Computed values

According to DFT (r2SCAN), CaCo$_{2}$O$_{4}$ in P2$_{1}$/m has a volume of 11 Å3/atom. At the r2SCAN+rVV10 level, zinc sulphate in Cmcm shows a volume of 11 Å3/atom. When ZnSO4 (Pnma) is measured, the volume is 11.48 Å³/atom (diffraction). According to DFT (r2SCAN), NaBa3TaO6 in R-3c has a volume of 17 Å3/atom. At the r2SCAN+rVV10 level, Y$_{2}$ThTe$_{3}$ in P-6m2 shows a volume of 30 Å3/atom. At the r2SCAN+rVV10 level, CuAlSeS in Pmc21 shows a volume of 20 Å3/atom. At the DFT (r2SCAN) level, UAu$_{4}$Zn$_{2}$ in I4/mmm shows a volume of 18 Å3/atom. At the DFT (r2SCAN) level, CaLaSi in P63/mmc shows a volume of 27 Å3/atom. According to r2SCAN+rVV10, BiHgO$_{2}$Cl in P2$_{1}$/m has a volume of 19 Å3/atom. At the r2SCAN+rVV10 level, Li$_{8}$HgCd$_{3}$Cl$_{16}$ in Pm shows a volume of 20 Å3/atom. According to DFT (r2SCAN), ThSiO4 in I41/amd has a volume of 13 Å3/atom. In the lab, ThSiO4 (I41/amd) shows a volume of 13.39 Å³/atom (diffraction). At the DFT (r2SCAN) level, LiGe$_{2}$N$_{3}$ in C2/m shows a volume of 9 Å3/atom. According to DFT (r2SCAN), Nd2GaAlO6 in P21/c has a volume of 11 Å3/atom. According to DFT (r2SCAN), AcSBr in R-3m has a volume of 32 Å3/atom. According to DFT (PBE), BaPt$_{2}$ in P6/mmm has a volume of 26 Å3/atom. At the DFT (r2SCAN) level, Ni3Si in I4/mmm shows a volume of 10 Å3/atom. At the r2SCAN+rVV10 level, KSnP in P6$_{3}$mc shows a volume of 29 Å3/atom.